We ran HSE06 on zinc selenide (ZnSe) (ε_[001] = -2.4%, uniaxial) and found that its computed band gap is 2.46 eV. Experiment gives unstrained ZnSe (F-43m) a band gap of 2.58 eV (298 K, direct). When AlBN₂ (space group P4̄m2) is calculated with HSE06@PBE, the computed band gap is 3.99 eV. When lithium fluoride (LiF) (biaxially strained by +2% in the (111) plane) is calculated with GW (G0W0@LDA), the computed band gap is 13.65 eV. In the lab, unstrained LiF (Fm-3m) shows a band gap of 13.6 eV (direct). We ran HSE06@PBE on indium aluminum nitride (InAlN₂) (space group P3m1) (biaxially strained by -0.8% in the (0001) plane) and found that its computed band gap is 2.01 eV. Measurements on Al0.5In0.5N (alloy, wurtzite, P63mc) find an optical gap of 2.56 eV (film, sputtered on sapphire, degenerate n-type 10^20-10^21 cm-3, Burstein-Moss shifted). When full-Heusler TiRu₂Al is calculated with PBEsol, the computed band gap is 0.00 eV. We ran PBE0@PBE on zinc oxide (ZnO) (ε_[0001] = +1.5%, uniaxial) and found that its computed band gap is 3.28 eV. Experimentally, unstrained ZnO (P63mc) has a band gap of 3.37 eV (powder, 10 K, photoluminescence). When Ti3RuOs2 (space group P-3m1) is calculated with TPSS, the computed band gap is 0.00 eV. When HgZnSe2 (space group P3m1) (on the lattice of HgZnS2) is calculated with WC (remark: doubtful: the gap is so narrow that the bands may be crossed or inverted), the computed band gap is 0.06 eV. When zinc-blende AlP (space group F-43m) (+1.6% uniaxial strain along [001]) is calculated with r2SCAN+D4, the computed band gap is 1.84 eV. When unstrained AlP (F-43m) is measured, the band gap is 2.5 eV (0 K). We ran LDA on GaAlN2 (space group R-3m) and found that its computed band gap is 2.40 eV. When ZrTiO4 (space group I-4m2) is calculated with PBE, the computed band gap is 2.24 eV. In the lab, ZrTiO4 (alloy, Pbcn) shows a band gap of 3.65 eV (diffuse reflectance at room temperature). We ran HSEsol on vacancy-ordered double perovskite Cs₂SnBr₆ and found that its computed band gap is 2.43 eV.